Computed values

crystal, space group, case, lab value, method, remark, volume [Å³ per atom]
TaMgO2, No. 12, -, -, GGA-PBEsol, doubtful: it relaxed to a cell whose proportions differ from the given one's by over 8%, 9.9
CrNi2Al, Pm-3m, -, -, SevenNet-0 (machine-learned potential), not the ground state, 11.9
Al2NiCo4Ru, No. 166, -, -, PET-OMat-S (machine-learned potential), -, 11.9
Au3YSi2, No. 191, -, -, PET-OMat-S (machine-learned potential), -, 19.3
ScInB2N4, No. 121, -, -, HSE06 hybrid DFT, -, 9.7
CoIr2Ta, No. 38, -, -, GGA-PBEsol, -, 13.8
PdSrPO6, No. 149, -, -, r2SCAN meta-GGA, -, 12.4
InCu3, No. 225, -, -, AM05, -, 13.7
Al3NiCo2, No. 156, -, -, EAM (force field), -, 13.8
AlCo3WMo2Ge2, No. 6, -, -, GGA-PBEsol, -, 13.1
NbRu5C4, P4/mmm, -, -, HSE06 hybrid DFT, -, 10.6
Zn5CdSSe5, No. 156, -0.8% axial strain in the [11-20] direction, -, GGA-PBEsol, -, 22.7
NiFe13, No. 38, under biaxial strain of -0.75% in the (100) plane, -, PET-OMat-S (machine-learned potential), -, 10.2
NbTi2SSe5, P3m1, -, -, rev-vdW-DF2, -, 21.0
ZrBa2S2Te2, No. 139, +3% axial strain in the [001] direction, -, GGA-PBEsol, -, 31.1
WIn2OF5, I4mm, at 6 GPa, -, SevenNet-l3i5 (machine-learned potential), -, 15.9
HfSe3, Cmcm, -1% biaxial strain in the (010) plane, -, rev-vdW-DF2, -, 23.3
FeMn3Co4, No. 229, -, -, MEAM (force field), -, 11.5
Pb2CaTe3, No. 71, -0.5% axial strain in the [010] direction, -, r2SCAN meta-GGA, -, 34.2
Bi2O2Se, No. 139, -0.8% axial strain in the [100] direction, unstrained Bi2O2Se (I4/mmm): volume 18.49 Å³/atom (diffraction), HSE06 hybrid DFT, -, 18.3
ZrV2Te4, C2/m, -, -, PET-OMat-S (machine-learned potential), -, 26.3
C11H13ClN2O, No. 2, +0.5% axial strain in the [100] direction, "unstrained C11H13ClN2O (P-1): volume 9.93 Å³/atom (296 K, diffraction)", r2SCAN+D4, -, 9.5
Ga3Pt2Y2, No. 12, -, -, SevenNet-l3i5 (machine-learned potential), -, 19.4
KPN2, No. 227, -, -, r2SCAN meta-GGA, -, 12.7